Within HSE06, W9O25 (P2/m) is found to have a maximum local magnetic moment of 0.24 Bohr magnetons and a saturation magnetic polarisation J_s of 0.04 T.
Sr16Co7PdMo8O48 (#2) was studied in HSE06, where its mass per unit volume equals 5.78 g cm⁻³ and its energy relative to competing phases equals 24 meV atom⁻¹.
LiZn5BeAl3As2S8 (#1) was studied in r2SCAN, where its magnetic moment equals 0.00 Bohr magnetons per atom.
PbIn2O4 (#62) was studied in r2SCAN+rVV10, where its mass per unit volume equals 8.84 g cm⁻³, its energy relative to competing phases equals 36 meV atom⁻¹ and its cohesive energy per atom equals 4.52 eV per atom.
Within r2SCAN, a (001)-oriented surface of BaZr4N6 (#10) is found to have an E_surf of 0.56 J/m².
GdGaAl34N36 (#156) was studied in r2SCAN, where its bulk modulus equals 205 GPa.
Within r2SCAN, interstitial He in Nb4Pt5Sn5 (#82) (remark: in a cell of 14 atoms) is found to have an E_b of one added He atom of -0.62 eV and a change in cell volume induced by one extra helium atom of 2.3 Å^3.
Within HSE06, SrSn2O5 (#63) is found to have a ΔH_f of -1.93 eV per atom.
Within r2SCAN, SrLaN3 (#12) is found to have a ΔH_f of -0.85 eV per atom.
Within derived from HSE06, and from the study of doping limits (r2SCAN, against HSE06's band edges), ordered BeGe0.5Si0.5P2 (#82) is found to have a Fermi energy range ΔE_F between the two doping limits of 2.01 eV.
Within r2SCANh, Ba7CuNb16O48 (P1) is found to have a calculated bandgap energy of 3.13 eV.
K2Sn2O3 (I213) was studied in r2SCAN+rVV10, where its volume per atom equals 20.3 A^3/atom. In experiments on K2Sn2O3 (R-3m), the volume is 21.28 Å³/atom (diffraction).
Within r2SCAN+rVV10, CdBeTe2 (#29) is found to have a magnetic moment of 0.00 Bohr magnetons per atom.
Within r2SCAN, Sc4Ge3Se (#63) is found to have a bulk modulus of 93 GPa.
The (0001) surface of SrSn2As2 (R-3m) was studied in r2SCAN, where its VBM depth below vacuum equals 3.95 eV.
Within r2SCAN+rVV10, Rb2MgP2S6 (Pnnm) is found to have a magnetic moment of 0.00 Bohr magnetons per atom.
Within r2SCAN, Na3AgAl4O8 (P-4) is found to have a bulk modulus of 95 GPa.
NiNb2O6 (P42/mnm) was studied in r2SCAN+U, where its calculated lowest direct bandgap equals 2.69 eV. Experiment gives NiNb2O6 (columbite-type orthorhombic, Pbcn) a band gap of 2.2 eV.
Rb2CaSnO4 (I-4) was studied in r2SCAN+rVV10, where its calculated bandgap energy equals 3.30 eV.
CuF (#152) was studied in r2SCAN, where its mass per unit volume equals 5.64 g cm⁻³ and its cohesive energy per atom equals 3.52 eV per atom.
Within r2SCAN, Na2W2O7 (#64) is found to have a volume per atom of 14.3 A^3/atom. Experiment gives it a volume of 14.36 Å³/atom (diffraction).
Within r2SCAN, SrAu2O2 (#141) is found to have a ΔH_f of -1.23 eV per atom.
GaTiTeSe2Cl (#164) was studied in r2SCAN+D4, where its bulk modulus equals 25 GPa.
Cs2KB6O10Br (Cm) was studied in r2SCAN, where its self-trapped hole (STH) binding energy equals 0.55 eV and its hole polaron level above the VBM equals 2.01 eV.
Within r2SCAN, LuNiIn2 (Cmcm) is found to have a magnetic moment of 0.00 Bohr magnetons per atom.
Within r2SCANh, PbLu15W7TcO48 (P1) is found to have a ΔH_f of -3.12 eV per atom.
stage-1 LiC6 was studied in r2SCAN, where its shear modulus G equals 126 GPa and its elastic modulus (E) equals 300 GPa.
SrAgTeF (#129) was studied in a fit to the RPA's screening (on r2SCAN's bands), where its inverse screening radius equals 1.28 Å⁻¹.
AgAuSc2O4 (#10) was studied in r2SCAN+rVV10, where its bulk modulus equals 147 GPa.
Ga31BiAs8P24 (#160) was studied in r2SCANh, where its volume per atom equals 21.1 A^3/atom.
A (101)-oriented surface of Li2CdSnSe4 (#121) was studied in r2SCAN+rVV10, where its E_surf equals 0.61 J/m².
Within r2SCAN, a (011)-oriented surface of FeCoP2 (#11) (non-spin-polarized) is found to have an electron work function of 5.33 eV.